[PET-MAD-S 1.6 (machine-learned potential)] L12 Pt3Sn: volume = 16.2 Å³/atom; vs experiment: volume = 16.00 Å³/atom (diffraction)
[DD-RSH-CAM] rhombohedral ordered Rb2Se0.5Te0.5 [R-3m, #166]: calculated band gap = 3.56 eV
[HSE06] HoVO4 [I41/a], (001) surface, 5.5 Å film: net magnetic moment = 0.67 μB/atom
[TM] hexagonal MnFe3(0001) surface [P63/mmc, #194], film 9.7 angstroms in thickness: net magnetic moment = 3.05 μB/atom
[r2SCAN+SOC] rhombohedral HfZrNbN2 [R3m, #160], B substituting for N (next to 3 Hf and 3 Zr), 12.5% B doping: density of states within about 0.4 eV of the Fermi level = 0.339 states/eV per atom
[PBEsol] chalcopyrite ZnSiAs2: volume = 21.4 Å³/atom
[PET-OMat-S (machine-learned potential)] CaRu2C2 [I4/mmm], (100) surface, 3.8 Å film: surface energy = 1.33 J/m2
[r2SCAN] cubic NaBa2RuO6(110) surface [Fm-3m, #225], film 5.8 angstroms in thickness: electron affinity = 4.41 eV
[r2SCAN+D4] rhombohedral ordered In0.75Al0.25P(11-20) surface [R-3m, #166], film 3.8 angstroms in thickness: ionization energy = 4.73 eV
[MACE-MPA-0 (machine-learned potential)] tetragonal Ni2GaSi [P4/mmm, #123]: bulk modulus = 152 GPa
[PBEsol] tetragonal Ti2MoPd [P4/mmm, #123], W substituting for Mo, on 1 of 8 sublattice sites: density of states within about 0.4 eV of the Fermi level = 0.748 states/eV per atom
[r2SCAN] monoclinic Hf2TiGeO8 [P2/m, #10]: lattice constant a = 4.676 Å, lattice constant b = 3.075 Å, lattice constant c = 9.350 Å
[PBEsol] monoclinic Ni7In3(100) surface [C2/m, #12], film 13.0 angstroms in thickness: work function = 4.42 eV
[r2SCAN] rhombohedral LiRuO3(11-20) surface [R3c, #161], film 7.5 angstroms in thickness: work function = 5.75 eV
[rev-vdW-DF2] trigonal Hf2ZrSe2Te4 [P3m1, #156], Sb substituting for Se (next to 3 Zr), on 1 of 8 sublattice sites: density of states within about 0.4 eV of the Fermi level = 0.246 states/eV per atom
[HISS] orthorhombic GdSi(010) surface [Pnma, #62], film 3.8 angstroms in thickness: electron affinity = 2.87 eV
[PBEsol] Hf2Cu3Ga [Fmmm], neutral Hf vacancy (next to 8 Cu, 4 Ga and 2 Hf), 36-atom cell, from the pure elements: formation energy = 2.45 eV
[r2SCAN] Ta3Nb4N7 [I4/mmm]: formation energy = -1.10 eV/atom
[PBEsol+DMFT] KMnF3, (100) thin film, ≈9-Å-thick layer (remark: not the ground state): largest lasting moment of a d shell in the paramagnet = 4.913 μB, largest instantaneous moment of a d shell = 4.922 μB
[r2SCAN] rock-salt LaN [Fm-3m]: volume = 18.6 Å³/atom; vs experiment: volume = 18.62 Å³/atom (diffraction)
[PBEsol] CrCuAl2 [P4/mmm] (remark: doubtful: it relaxed to a cell whose proportions differ from the given one's by over 8%): density of states within about 0.4 eV of the Fermi level = 0.543 states/eV per atom, spin polarisation near the Fermi level = 6.73 %, largest spin moment on one atom = 1.271 μB
[PBEsol] monoclinic Ca2CrNbO6 [P21/c, #14] (remark: not the ground state; doubtful): hole mass (harmonic mean over directions) = 7.400 m_e
[PET-OMat-S (machine-learned potential)] tetragonal Ca5Au4Ge [P4/mmm, #123]: volume = 24.1 Å³/atom
[r2SCAN] tetragonal Rh3CoAl4 [P4/mmm, #123], Ga substituting for Al (8-fold site), on 1 of 16 sublattice sites: density of states within about 0.4 eV of the Fermi level = 0.251 states/eV per atom, spin polarisation near the Fermi level = 24.48 %, net spin moment of the cell = 1.871 μB, largest spin moment on one atom = 0.669 μB
[MS-B86bl] tetragonal MgV2O4 [I41/amd, #141], Al substituting for Mg, on 1 of 4 sublattice sites (remark: not the ground state): density of states within about 0.4 eV of the Fermi level = 0.343 states/eV per atom, spin polarisation near the Fermi level = 99.83 %, net spin moment of the cell = 17 μB, largest spin moment on one atom = 1.969 μB
[r2SCAN] BaPt2Ga2 [P4/nmm], (100) surface, 4.4 Å film: mean distance to the nearest neighbour = 2.599 Å, distance between the film's outermost nuclei = 2.726 Å, shortest distance between two atoms = 2.472 Å
[HSE06] 6H-ZnS [P63mc, #186]: lattice constant a = 3.836 Å, lattice constant c = 18.81 Å; vs experiment: a = 3.82, c = 18.72 Å (6H)
[PBEsol] cubic LaRhSi(001) surface [P213, #198], film 12.7 angstroms in thickness: density of states within about 0.2 eV of the Fermi level = 0.657 states/eV per atom
[HSE06] Cs2TiF4Cl2 [C2/m], Br substituting for Cl, 1 in 8: calculated widest gap near the Fermi level = 4.447 eV, calculated gap between filled and empty levels = 4.447 eV
[SevenNet-0 (machine-learned potential)] monoclinic HfZn3Al2Ga [C2/m, #12]: shear modulus (Hill average) = 29.78 GPa, Young's modulus (Hill average) = 79.24 GPa, highest zone-centre vibration of the computed cell = 292.2 cm⁻¹, energy of mixing from HfZn3Ga3 and HfZn3Al3 in the R-3m structure = -4.815 meV/atom, Poisson's ratio (Hill average) = 0.331, longitudinal speed of sound in a polycrystal = 4.272 km/s
[HISS] TiTaIr2 [P4/mmm], (110) surface, 6.1 Å film: work function = 4.60 eV
[PBEsol] monoclinic Pb3S2Se [C2/c, #15] (remark: without LO-TO splitting): highest zone-center phonon frequency = 209 cm-1